Calculations on La5Sb3 (P63/mcm) (on the lattice of La5Pb3) with PBE yield a lowest zone-centre optic mode frequency (negative when imaginary) of 44.95 cm^-1.
Calculations on Ge5Si (Imm2) ((001) in-plane biaxial strain of +1.5%) with GFN1-xTB (tight binding) (remark: without LO-TO splitting) yield a maximum zone-center phonon frequency (no LO-TO splitting) of 302 cm^-1.
Calculations on BePbCTe (I2_12_12_1) with PBEsol yield an electronic DOS in a window of about ±0.2 eV centered on the Fermi energy of 0.481 states/eV per atom.
With r²SCAN, we obtain for CoNiTi2O6 (R3) (remark: not the ground state) a largest atomic spin magnetic moment of 2.516 μ_B.
Calculations on V2S5 (vanadium pentasulfide) (Pmmn) with PET-OMat-S (machine-learned potential) yield a cell volume per atom of 27.3 Å³/atom.
Calculations on MnCl2 (manganese(II) chloride) (P-3m1) with LDA (remark: not the ground state) yield a net magnetic moment μ of 1.67 Bohr magnetons per atom.
Calculations on MgNb2Se6 (P4_2/mnm) with PET-OMat-S (machine-learned potential) yield a cell volume per atom of 25.0 Å³/atom.
With r²SCAN, we obtain for V5CN4 (R-3m) ((11-20) in-plane biaxial strain of +1%) an electronic DOS in a window of about ±0.2 eV centered on the Fermi energy of 0.740 states/eV per atom, a strain energy of 3.427 meV per atom and an average in-plane stress (σxx + σyy)/2 (tensile > 0) of 6.150 GPa.
With PBEsol, we obtain for ZrSiS (P4/nmm) (remark: without LO-TO splitting) a maximum zone-center phonon frequency (no LO-TO splitting) of 367 cm^-1. As measured, it has a highest zone-centre phonon of 347 cm⁻¹ (tetragonal PbFCl-type, single crystal, 300 K, Raman spectroscopy).
Calculations on TaAlB4 (Pmmm) with PBE (remark: without LO-TO splitting) yield a maximum zone-center phonon frequency (no LO-TO splitting) of 958 cm^-1.
With PET-OMat-S (machine-learned potential), we obtain for TiSiC2 (P3m1) a lowest zone-centre optic mode frequency (negative when imaginary) of 97.47 cm^-1.
Calculations on LuInTa2O8 (P2) ((001) in-plane biaxial strain of +3%) with LDA yield an effective mass of electrons of 2.19 m_e.